crystal; space group; case; method; remark; result; measured
tantalum vanadium silicide (TaV2Si); Ama2; -; r²SCAN; -; E_f -0.40 eV atom⁻¹; -
MnRhAs; P-62m; -; GGA-PBE; -; net magnetic moment μ 1.08 μ_B/atom; -
MnRhRuO6; P42nm; -; r²SCAN; -; volume 10.0 Å^3/atom; -
PbO; Ibam; -; HSE; -; calculated smallest direct gap 3.33 eV; PbO (P4/nmm): smallest direct gap 2.84 eV (300 K, optical absorption)
potassium silver copper fluoride (K2AgCuF6); P4/mbm; -; HSE; -; calculated energy gap 0.53 eV; -
titanium vanadium fluoride (TiVF6); R-3; -; r2SCAN+U fit to orders, mean field; -; Curie temperature T_C in the mean-field approximation (energy-mapping method) 89 K; -
nickel oxide (NiO); Fm-3m; transition: Néel; PBE+U linear response, Monte Carlo; -; T_N (linear response) 318 K; Néel temperature 523 K (first-order transition)
RuOCl2F; Immm; -; r2SCAN+rVV10; -; net magnetic moment μ 0.00 μ_B/atom; -
cubic CoZrF6; -; -; r²SCAN; -; "ρ_calc 3.34 g/cc; E_compound − E_competing phases 27 meV atom⁻¹; E_coh 5.30 eV atom⁻¹"; -
Cs3PdH5; P4/mbm; -; r²SCAN; -; calculated energy gap 2.55 eV; -
Hf-Zr-Al compound HfZrAl2; R3m; -; r²SCAN; -; net magnetic moment μ 0.00 μ_B/atom; -
sodium yttrium telluride (NaYTe2); I41/amd; -; r2SCAN+rVV10; -; volume 30.6 Å^3/atom; -
mercury gold sulfide (Hg2Au4S3); Ibam; -; r2SCAN+rVV10; -; "ρ_calc 10.75 g/cc; E_compound − E_competing phases 63 meV atom⁻¹; E_coh 2.95 eV atom⁻¹"; -
BaZr(BO3)2; R-3m; -; r2SCANh; -; E_f -3.20 eV atom⁻¹; -
lithium nickel copper boride (LiNi2CuB2); P6222; -; GGA-PBEsol; -; volume 9.6 Å^3/atom; -
thallium lanthanum copper oxide (TlLaCu2O4); P4/mmm; -; r2SCAN+rVV10; -; "largest local moment 0.47 μB; spontaneous magnetization 0.00 T; ferromagnetic stabilization energy relative to the lowest competing magnetic order -38 meV per magnetic atom"; -
AlO(OH); Fdd2; -; an optimally tuned hybrid; -; calculated energy gap 9.62 eV; -
Mg5CdS6; Cm; -; r2SCANh; -; E_f -1.54 eV atom⁻¹; -
Mn2OS; Pmc21; -; GGA-PBE; -; net magnetic moment μ 0.00 μ_B/atom; -
Li2AlBS4; P21; -; GGA-PBE; -; E_f -1.01 eV atom⁻¹; -
NaGdF4; P3; -; r²SCAN; the magnetic order is undecided; "largest local moment 6.89 μB; spontaneous magnetization 1.09 T; ferromagnetic stabilization energy relative to the lowest competing magnetic order 0.0 meV per magnetic atom"; -
Sc-Be-Al compound ScBeAl; R-3m; -; GGA-PBE; -; net magnetic moment μ 0.00 μ_B/atom; -
strontium manganese oxide (SrMnO2); Cmc21; double counting: following, kelvin: 600; PBEsol+DMFT at 600 K, paramagnetic; -; "E_g (DMFT, paramagnetic) 3.2 eV; largest long-lived local moment along one axis in paramagnetic DMFT 4.8 μB; largest instantaneous local magnetic moment along one axis from DMFT 4.80 μB"; -
cesium sodium magnesium oxide (CsNaMgO2); C2/c; -; r²SCAN; -; "ρ_calc 4.21 g/cc; E_compound − E_competing phases 18 meV atom⁻¹; E_coh 3.74 eV atom⁻¹"; -
barium strontium niobium oxide (Ba2Sr2Nb2O9); C2/c; -; r2SCANh; -; calculated energy gap 4.53 eV; -
uranium hafnium tantalum carbide (UHfTa2C4); P63/mmc; -; r²SCAN; -; net magnetic moment μ 0.00 μ_B/atom; -
sodium cadmium oxide (Na2CdO2); I41/acd; -; r²SCAN; -; "ρ_calc 4.46 g/cc; E_coh 2.75 eV atom⁻¹"; -
Co-Pt-Sn compound Co2Pt5Sn; P4/mmm; -; GGA-PBE; -; "largest local moment 2.19 μB; spontaneous magnetization 0.52 T; abs(P(E_F)) 60 %; ferromagnetic stabilization energy relative to the lowest competing magnetic order 4 meV per magnetic atom"; -
copper iron sulfide (Cu3FeS4); I-42m; -; GGA-PBE; -; E_f -0.30 eV atom⁻¹; -
thallium lanthanum manganese oxide (TlLaMnO4); P4/nmm; -; r2SCAN+rVV10; the magnetic order is undecided; net magnetic moment μ 0.43 μ_B/atom; -
manganese chromium sulfide (MnCr2S4); Imma; -; r²SCAN; -; E_f -1.04 eV atom⁻¹; -
lithium manganese germanide (LiMn2Ge); P4/mmm; -; r²SCAN; -; "ρ_calc 5.45 g/cc; E_coh 3.16 eV atom⁻¹; density of states at the Fermi level 0.47 per eV per atom"; -